Computed values

HSE gives double perovskite Ba₂ScTaO₆ in Fm3̄m, No. 225 a calculated E_g of 4.68 eV. As measured, it has a band gap of 4.66 eV (powder, diffuse reflectance).